Computed values

* PoSe2 (C2/m, no. 12): SG4 (remark: doubtful: it includes the strain energy of another functional's geometry) formation energy 0.0 eV per atom
* LuCuO2 (R-3m, no. 166): N12 (remark: doubtful) hole mass (harmonic mean over directions) 2.055 m_e
* MgSe (P4_2/mnm, no. 136), (100) plane strained biaxially by +1.6%, remaining dimensions unchanged: r²SCAN+D3(BJ) (remark: without LO-TO splitting) highest zone-center phonon frequency 309 cm⁻¹
* Li2SrTiO4 (I-42m, no. 121): r²SCAN+SOC volume 12 Å³ per atom
* CoCuW2P4 (P-3m1): r²SCAN resistivity at 300 K 36 μΩ cm
* TiNiGe (P4/nmm, no. 129): WC (remark: doubtful: it includes the strain energy of another functional's geometry) formation energy -0.7 eV per atom
* SrRhZn (P-6m2, no. 187): HSE06 bulk modulus 59 GPa
* ZrPtGe (F-43m): PBEsol volume 19 Å³ per atom [measured: ZrPtGe (Pnma): volume = 16.91 Å³/atom (295 K, diffraction)]
* Mg2Sb2SeS3I2 (Cm, no. 8): LDA calculated band gap 1.3 eV
* Mg2ZnO3 (Cc), -1.2% biaxial strain in the (001) plane: PBEsol lowest optical phonon at the zone centre (negative if imaginary) 109.3 cm⁻¹, mean electronic relative permittivity 3.532, long-wavelength refractive index (mean over directions) 1.879
* CsTiO6I (P312, no. 149), (0001) plane strained biaxially by -3%: r²SCAN lattice constant a 5.030 Å, lattice constant c 6.908 Å, density 4.429 g/cm³, mean distance to the nearest neighbour 2.011 Å, shortest distance from Ti to its first shell of neighbours 1.947 Å, longest distance from Ti to its first shell of neighbours 1.947 Å
* MgCoGe (P4/nmm, no. 129): optPBE-vdW density of states within about 0.2 eV of the Fermi level 0.645 states/eV per atom
* LiLaTe2 (P-3m1, no. 164): MS2 calculated smallest direct gap 1.685 eV
* GaBiTeSe (Cm, no. 8): r²SCAN volume 29 Å³ per atom
* LuCoPO (P4/nmm, no. 129): HSE06 calculated band gap 0.0 eV
* Sn3Si4C3 (R3m, no. 160), (0001) plane strained biaxially by +3%: PBEsol (remark: without LO-TO splitting) highest zone-center phonon frequency 843 cm⁻¹
* antifluorite Li2O: PBEsol0 calculated smallest direct gap 7.990 eV
* enargite-type Cu3PS4, (010) plane strained biaxially by -0.5%: HSE06 calculated smallest direct gap 2.422 eV
* Cs3Rb2CuSb2 (R-3m, no. 166), shear strain of +1.5% between the [0001] and [11-20] directions: LDA calculated smallest direct gap 1.008 eV
* RhCu2In (P4/mmm, no. 123), -1.2% [001] uniaxial strain: r²SCAN lattice constant a 3.812 Å, lattice constant c 3.889 Å, density 10.13 g/cm³, mean distance to the nearest neighbour 2.695 Å, shortest distance from Cu to its first shell of neighbours 2.695 Å, longest distance from Cu to its first shell of neighbours 2.723 Å
* MgCd5Te6 (C222, no. 21), shear strain of +1.5% between the [010] and [001] directions: HSE06 mean distance to the nearest neighbour 2.822 Å, shortest distance from Cd to its first shell of neighbours 2.837 Å, longest distance from Cd to its first shell of neighbours 2.846 Å
* InGa5P3Bi3 (P3m1, no. 156): r²SCAN formation energy -0.1 eV per atom
* BaIn2P2 (R-3m, no. 166): TASK hole mass (harmonic mean over directions) 0.181 m_e
* Hf2TiZrN4 (P2/m, no. 10), with the lattice vectors of Hf2TiNbN4: PBEsol density of states within about 0.2 eV of the Fermi level 0.339 states/eV per atom